Calculated properties

GePtO₄ (P2/m, monoclinic) by MACE-MPA-0 (machine-learned potential) (remark: doubtful) → bulk modulus B 177 GPa
ordered Sn₀.₂₅Ge₀.₅Si₀.₂₅Te₂ (P4̄, tetragonal) by PBEsol → atomic volume 33.3 Å³/atom
Pt₅AlGa (P4/mmm, tetragonal) by LDA → density of electronic states g(E) within roughly 0.2 eV on either side of the Fermi level 0.717 states/eV per atom
In₃PAsSb (C222₁, orthorhombic) by HSE06 → atomic volume 29.5 Å³/atom
CoCu₂ (P6̄2m, hexagonal), fixed CoAl₂ cell by r2SCAN+rVV10 → density of electronic states g(E) within roughly 0.2 eV on either side of the Fermi level 1.022 states/eV per atom, spin polarisation near the Fermi level -71.58 %, maximum atom-resolved spin moment 1.975 μ_B
LiAgS (F-43m) by PET-OMAD-S (machine-learned potential) → longitudinal sound speed in the polycrystalline material 4.065 km/s, S-wave velocity of the polycrystalline material 1.931 km/s, θD from the mean sound velocity 251.4 K
full-Heusler ZrRu₂Sn, -0.5% biaxial strain parallel to (001) by HISS (remark: doubtful) → calculated smallest direct gap 0.867 eV
paramontroseite vanadium(IV) oxide (Pnma, orthorhombic), +2.4% biaxial strain parallel to (010) by HSE12s → magnetization M 0.33 μ_B/atom
M'-YTaO4 (P2/c), +2% biaxial strain in the (100) plane, other dimensions held by CAM-B3LYP → calculated energy gap 8.92 eV [measured: YTaO4 (P2/c): optical gap 5.1 eV (at an unstated temperature, from absorption and luminescence, on a powder)]
YAu2 (I4/mmm) by PBEsol (remark: without LO-TO splitting) → maximum zone-center phonon frequency (no LO-TO splitting) 173 cm-1
In2GaP3 (I-4m2), -2.25% biaxial strain in the (001) plane, other dimensions held by r2SCAN → average nearest-neighbour interatomic distance 2.431 Å, shortest Ga nearest-neighbour distance 2.364 Å, first-shell Ga bond distance (max.) 2.364 Å
MgMnPt₂ (Pmmm, orthorhombic) by HSE12 → atomic volume 15.4 Å³/atom
Al6P5As (C222), at 3 GPa by WC → calculated energy gap 1.27 eV
Hg2Mg3ZnS6 (Cm) by PBEsol → electron band mass 0.15 m_e
Y2CuIn (P4/mmm) by r2SCAN → atomic volume 23.7 Å³/atom
ordered Al₀.₅Ga₀.₅N (P4̄m2, tetragonal), (4,4) superlattice by mTASK → calculated energy gap 3.50 eV
CsBr (R3m) by SCAN+rVV10 → calculated energy gap 4.70 eV [measured: CsBr (CsCl type, Pm-3m): band gap 7.3 eV (mostly low-temperature values)]
Sr₂AlTaO₆ (strontium aluminum tantalate) (I4/m, tetragonal) by vdW-DF-cx → atomic volume 11.8 Å³/atom
Ca₂CdSe₃ (Immm, orthorhombic) by HISS → calculated smallest direct gap 1.454 eV
ZrMn₂ (I4/mmm, tetragonal) by PET-OMat-S (machine-learned potential) → lowest optical phonon frequency at Γ (imaginary shown as negative) 136.5 cm-1
Pb₃SnSTe₃ (R3m, rhombohedral), +1% uniaxial strain parallel to [0001] by AM05 → atomic volume 31.1 Å³/atom
MnRuCoAl (F4̄3m, cubic) by HSE06 → calculated energy gap 0.00 eV
Na₂HgSiS₄ (I4̄2m, tetragonal) by HSE06 → lowest optical phonon frequency at Γ (imaginary shown as negative) 50.06 cm-1
Rb₃AgMg₄Sb₄ (I4mm, tetragonal) by r2SCAN → volumetric mass density 3.964 g/cm^3, average nearest-neighbour interatomic distance 3.095 Å, unit-cell edge length a 6.727 Å, unit cell dimension c 17.56 Å, average distance from Rb to its 9 nearest neighbors 3.853 Å, average distance from Ag to its 9 nearest neighbors 3.154 Å